With GGA-PBE, we obtain for monoclinic Ru4PtCu4Al3 [#8] (under biaxial strain of +1% in the (001) plane) a density of states within about 0.4 eV of the Fermi level of 0.824 states/eV per atom, a spin polarisation near the Fermi level of -2.65 %, a largest spin moment on one atom of 0.267 μB, an energy relative to the unstrained cell of 1.955 meV/atom and a mean in-plane stress, positive in tension of 2.192 GPa. Calculations on rock-salt ZnO [Fm-3m] with r²SCAN yield a computed smallest direct gap of 2.599 eV. When ZnO (P63mc) is measured, the band gap is 3.44 eV (0 K, direct). With Stillinger-Weber (force field), we obtain for trigonal CdZn2Te3 [#156] an elastic constant C44 of 16.99 GPa. With r²SCAN, we obtain for ZrMoP2 [Imm2] (+1.5% uniaxial strain along [001]) a density of states within about 0.2 eV of the Fermi level of 0.246 states/eV per atom. Calculations on 413 MAX phase Ti4AlN3 (-3% axial strain in the [0001] direction) with GGA-PBEsol yield a mean transverse strain of 0.669 %. With GGA-PBEsol, we obtain for PbFCl-type SrFCl a static permittivity of 8.6. As measured, it has a static permittivity of 7 (along c). With GGA-PBE, we obtain for δ-MoN [#186] (under biaxial strain of -1% in the (0001) plane) a density of states within about 0.4 eV of the Fermi level of 0.415 states/eV per atom. Calculations on Zn2SnGeO6 [R3] (-1.5% biaxial strain in the (0001) plane) with SevenNet-l3i5 (machine-learned potential) yield a volume of 10.7 Å³/atom. Calculations on α-quartz SiO2 [#154] with SCAN (remark: doubtful: it includes the strain energy of another functional's geometry) yield an energy relative to the C2221 structure of -9.34 meV/atom. With WC, we obtain for marcasite FeS2 (biaxially strained by +3% in the (001) plane, cell otherwise fixed) a mean electron mass of 1.52 m_e. Calculations on tetragonal SnHfO4 [#113] with GLLB-SC yield a mean electron mass of 0.44 m_e. With MACE-MPA-0 (machine-learned potential), we obtain for rhombohedral YSc2Al2N5 [#160] an energy of formation of -1.50 eV/atom.